DFT results

Formula & Symmetry & System & Theory & Remark & Result & experiment \\
\hline
HfZr2TiO8 & #121 & +3% uniaxial strain parallel to [100] & r2SCAN & - & cell length c 10.36 Å; theoretical density 6.667 g/cm³; mean nearest-neighbour (NN) spacing 1.986 Å; d_min(Zr–first shell) 2.058 Å; longest center-to-vertex distance in the Zr coordination polyhedron 2.079 Å; average strain perpendicular to the loading direction -0.715 % & - \\
HfTa2S5Se & #156 & - & PBE+D3(BJ) & doubtful & cell length c 17.47 Å & - \\
Pb2HfTiO6 & #107 & (100) plane strained biaxially by -1% & r2SCAN & - & cell length c 8.152 Å; theoretical density 9.339 g/cm³; mean nearest-neighbour (NN) spacing 2.065 Å; d_min(Hf–first shell) 1.956 Å; longest center-to-vertex distance in the Hf coordination polyhedron 2.231 Å; perpendicular strain ε⊥ along the (100) normal 0.705 % & - \\
AlInGa6As8 & #121 & -1% uniaxial strain parallel to [100] & LDA & - & cell length c 22.76 Å; theoretical density 5.308 g/cm³; mean nearest-neighbour (NN) spacing 2.442 Å; d_min(Al–first shell) 2.433 Å; longest center-to-vertex distance in the Al coordination polyhedron 2.433 Å; average strain perpendicular to the loading direction 0.328 % & - \\
CsPbCl2Br & P4/mmm & -3% uniaxial strain along [100] & PBEsol & - & cell length c 5.922 Å; theoretical density 4.478 g/cm³; mean nearest-neighbour (NN) spacing 3.030 Å; d_min(Br–first shell) 2.961 Å; longest center-to-vertex distance in the Br coordination polyhedron 2.961 Å; average strain perpendicular to the loading direction 0.387 % & - \\
Co3Ni3Sb2 & P4mm & +0.5% uniaxial strain along [100] & PBEsol & - & cell length c 7.302 Å; theoretical density 10.08 g/cm³; mean nearest-neighbour (NN) spacing 2.573 Å; d_min(Co–first shell) 2.560 Å; longest center-to-vertex distance in the Co coordination polyhedron 2.601 Å; average strain perpendicular to the loading direction -0.160 % & - \\
CsSi (cesium monosilicide) & #142 & (100) plane strained biaxially by +2.25% & PBEsol & - & cell length c 18.62 Å; theoretical density 3.654 g/cm³; mean nearest-neighbour (NN) spacing 3.055 Å; d_min(Si–first shell) 2.428 Å; longest center-to-vertex distance in the Si coordination polyhedron 2.440 Å; perpendicular strain ε⊥ along the (100) normal -1.893 % & - \\
wurtzite zinc(II) sulfide & #186 & (10-10) plane strained biaxially by +1.5% & PBEsol & - & cell length c 6.304 Å; theoretical density 4.130 g/cm³; mean nearest-neighbour (NN) spacing 2.326 Å; d_min(S–first shell) 2.326 Å; longest center-to-vertex distance in the S coordination polyhedron 2.344 Å; perpendicular strain ε⊥ along the (10-10) normal -1.220 % & unstrained ZnS (wurtzite 2H, P63mc): density 4.09 g/cm³ (X-ray density); unstrained ZnS (wurtzite, P63mc): a = 3.814, c = 6.257 Å \\
ordered Sc0.5Al0.5N & #33 & (100) plane strained biaxially by -2.25% & PBEsol & doubtful & cell length c 4.681 Å & - \\
MgCu2 & I4/mmm & -3% uniaxial strain along [100] & PBE & doubtful & cell length c 8.751 Å; longest center-to-vertex distance in the Cu coordination polyhedron 3.265 Å & - \\
ordered Mg0.4Zn0.6S & #160 & (0001) plane strained biaxially by +1.5% & PBEsol & - & cell length c 47.08 Å; theoretical density 3.220 g/cm³; mean nearest-neighbour (NN) spacing 2.359 Å; d_min(Mg–first shell) 2.413 Å; longest center-to-vertex distance in the Mg coordination polyhedron 2.452 Å; perpendicular strain ε⊥ along the (0001) normal -1.064 % & - \\
CuAgInSn & #156 & (10-10) plane strained biaxially by +3% & PBEsol & - & cell length c 5.412 Å; theoretical density 7.879 g/cm³; mean nearest-neighbour (NN) spacing 2.616 Å; d_min(Cu–first shell) 2.575 Å; longest center-to-vertex distance in the Cu coordination polyhedron 2.756 Å; perpendicular strain ε⊥ along the (10-10) normal -3.019 % & - \\
Rh2O3 & R-3c & +1.5% biaxial strain in the (10-10) plane & PBE & - & cell length c 14.25 Å; theoretical density 7.626 g/cm³; mean nearest-neighbour (NN) spacing 2.058 Å; d_min(O–first shell) 2.058 Å; longest center-to-vertex distance in the O coordination polyhedron 2.102 Å; perpendicular strain ε⊥ along the (10-10) normal -1.507 % & unstrained Rh2O3 (corundum type, R-3c): a = 5.11, c = 13.82 Å; unstrained Rh2O3 (hexagonal, R-3c): density 8.2 g/cm³ (298 K) \\
Na4CdTl3 & #115 & (100) plane strained biaxially by -2% & PBE & - & cell length c 7.517 Å; theoretical density 6.391 g/cm³; mean nearest-neighbour (NN) spacing 3.208 Å; d_min(Cd–first shell) 3.183 Å; longest center-to-vertex distance in the Cd coordination polyhedron 3.277 Å; perpendicular strain ε⊥ along the (100) normal 1.117 % & - \\
TaTiRu2 & #123 & (100) plane strained biaxially by +3% & PBEsol & - & cell length c 6.442 Å; theoretical density 11.71 g/cm³; mean nearest-neighbour (NN) spacing 2.692 Å; d_min(Ti–first shell) 2.674 Å; longest center-to-vertex distance in the Ti coordination polyhedron 2.674 Å; perpendicular strain ε⊥ along the (100) normal -2.468 % & - \\
WMoN2 & P-3m1 & +1.6% biaxial strain in the (10-10) plane & PBE & - & cell length c 5.844 Å; theoretical density 12.31 g/cm³; mean nearest-neighbour (NN) spacing 2.200 Å; d_min(Mo–first shell) 2.207 Å; longest center-to-vertex distance in the Mo coordination polyhedron 2.216 Å; perpendicular strain ε⊥ along the (10-10) normal -1.058 % & - \\
SnSi4C5 & R3m & +1% biaxial strain in the (10-10) plane & LDA & - & cell length c 39.34 Å; theoretical density 4.231 g/cm³; mean nearest-neighbour (NN) spacing 1.903 Å; d_min(Sn–first shell) 2.051 Å; longest center-to-vertex distance in the Sn coordination polyhedron 2.199 Å; perpendicular strain ε⊥ along the (10-10) normal -0.399 % & - \\
PbSi3C3Sn & P3m1 & +1.5% uniaxial strain along [11-20] & rev-vdW-DF2 & doubtful: the cells may differ in a second way, such as a distortion that only some of them made, so their differences needn't come from the stated change & cell length c 28.38 Å; theoretical density 5.924 g/cm³; average strain perpendicular to the loading direction -0.564 % & - \\
NaGa4 & #139 & - & PBEsol & doubtful & cell length c 11.25 Å; longest center-to-vertex distance in the Na coordination polyhedron 3.510 Å & a = 4.23, c = 11.272 Å (diffraction) \\
ScCu2PS2 & #139 & -2% uniaxial strain parallel to [100] & PBEsol & - & cell length c 15.88 Å; theoretical density 4.197 g/cm³; mean nearest-neighbour (NN) spacing 2.384 Å; d_min(S–first shell) 2.286 Å; longest center-to-vertex distance in the S coordination polyhedron 2.588 Å & - \\
ZrNbN2 & #187 & +3% uniaxial strain parallel to [11-20] & PBE & - & cell length c 5.543 Å; theoretical density 7.625 g/cm³; mean nearest-neighbour (NN) spacing 2.222 Å; d_min(Zr–first shell) 2.279 Å; longest center-to-vertex distance in the Zr coordination polyhedron 2.311 Å; average strain perpendicular to the loading direction -0.684 % & - \\
Tl2Ba2CuO6 (TBCCO-2201) & #139 & (100) plane strained biaxially by +2.25% & PBE & - & cell length c 24.38 Å; theoretical density 7.471 g/cm³; mean nearest-neighbour (NN) spacing 2.145 Å; d_min(Cu–first shell) 1.924 Å; longest center-to-vertex distance in the Cu coordination polyhedron 1.997 Å & unstrained Tl2Ba2CuO6 (I4/mmm): a = 3.866, b = 3.866, c = 23.239 Å, density 8.06 g/cm³ \\
AlBN2 & #187 & at p = 0.5 GPa & PBE+D3(BJ) & doubtful & cell length c 6.720 Å & - \\
Ba4Hf2ZrTiO12 & #107 & -1.5% uniaxial strain parallel to [100] & PBE & - & cell length c 8.390 Å; theoretical density 7.131 g/cm³; mean nearest-neighbour (NN) spacing 2.209 Å; d_min(Ti–first shell) 1.910 Å; longest center-to-vertex distance in the Ti coordination polyhedron 2.163 Å; average strain perpendicular to the loading direction 0.403 % & - \\